DFT results

Crystal	Symmetry	Case	Theory	Remark	Result	experiment
hexagonal WC	P6̄m2	-	r2SCAN+rVV10	-	cell length a 2.907 Å; c-axis lattice parameter 2.833 Å	a = 2.906, c = 2.839 Å (δ-WC, hexagonal, 298 K)
orthorhombic Li₂SiO₃	Cmc2₁	structure from r2SCAN relaxation	G0W0 from HSE06	-	computed minimum direct band gap 9.80 eV	-
CaC2-type KO₂	-	-	BLYP	-	m_spin(O) 0.33 Bohr magnetons	-
B1 RbI	-	-	vdW-DF3-opt2	-	G_iso 5.87 GPa; E_iso 15.2 GPa; isotropic Poisson ratio ν 0.296; elastic stiffness coefficient c11 33.1 GPa; elastic stiffness coefficient c12 2.1 GPa; elastic stiffness coefficient c13 2.1 GPa	shear modulus 5.03 GPa, Young's modulus 13.04 GPa (NaCl structure, polycrystal, 298 K, Voigt-Reuss-Hill average of single-crystal constants, from single-crystal elastic constants), Poisson's ratio 0.303 (rock salt, 298 K, Hill average of measured single-crystal constants, ultrasonic pulse), C11 25.6 GPa (single crystal, 298 K, adiabatic), C12 3.6 GPa (NaCl structure, single crystal, 4.2 K, adiabatic)
antiferroelectric orthorhombic NbNaO₃	Pbcm	-	DFT-HSE06	-	cell length a 5.503 Å; unit-cell edge length b 5.580 Å; c-axis lattice parameter 15.429 Å	a = 5.501, b = 5.562, c = 15.537 Å (diffraction, on the paper's own axes)
tetragonal LiOH	P4/nmm	-	DFT-PBE	-	computed minimum direct band gap 3.98 eV	-
full-Heusler SnVNi₂	-	-	rev-vdW-DF2	-	volume 13.6 Å³/atom	volume 13.74 Å³/atom (diffraction)
hexagonal Ce₂O₃	-	-	optB86b-vdW	-	E_form -3.45 eV/atom	formation enthalpy -429.31 kcal/mol (hexagonal, 298.15 K, oxygen bomb calorimetry)
Ta2AlC MAX phase	P63/mmc	-	DFT-HSE06	without LO-TO splitting	ω_max(Γ) 691 1/cm	-
tremolite Ca₂Mg₅Si₈O₂₄H₂	-	-	DFT-PBEsol	of the electrons alone, at long wavelengths	RI 1.67; refractive index anisotropy (Δn) 0.0363	refractive index 1.62 (tremolite, at 589 nm), size of the birefringence 0.026 (tremolite, at 589 nm)
YbTe	Fm-3m	-	BLYP	-	elastic stiffness coefficient c33 78.3 GPa; elastic stiffness coefficient c44 19.6 GPa; elastic stiffness coefficient c66 19.6 GPa	-
1T-SnSe₂	P3̄m1	-	r2SCAN+rVV10	-	cell length a 3.825 Å; c-axis lattice parameter 6.232 Å	a = 3.83 Å (CdI2-type layered, single crystal, HRTEM)
jeppeite (Ti₆K₂O₁₃)	-	-	rVV10	-	cell length a 15.719 Å; unit-cell edge length b 3.815 Å; c-axis lattice parameter 9.254 Å; crystallographic angle β 99.77 degrees	-
orthorhombic AgCs₂F₄	Cmce	-	SCAN	-	m_spin(Ag) 0.58 Bohr magnetons	-
rock-salt GdAs	-	-	DFT-r2SCAN	-	m_spin(Gd) 7.04 Bohr magnetons	-
monoclinic Pr₂Te₄O₁₁	C2/c	-	DFT-HSE06	-	cell length a 12.737 Å; unit-cell edge length b 5.295 Å; c-axis lattice parameter 16.597 Å; crystallographic angle β 104.31 degrees	-